Calculated properties

Q: What does r²SCAN+rVV10 give for chalcopyrite AgFeSe2 (space group I-42d)?
A: The V/N is 23.6 Å3/atom.

Q: What does PBEsol give for LiCl (space group #186)?
A: The V/N is 20.1 Å3/atom.
When LiCl (Fm-3m) is measured, the volume is 17.00 Å³/atom (diffraction).

Task: estimate the PBEsol result for Zn5Cd2Te7 (space group #160).
Answer: formation energy per atom -0.38 eV atom⁻¹

Q: What does HSE06 give for Sr3Ba3P3ICl2 (space group #8) (-2.4% biaxial strain parallel to (001))?
A: The lowest zone-center optical phonon frequency (negative if imaginary) is 57.24 cm^-1.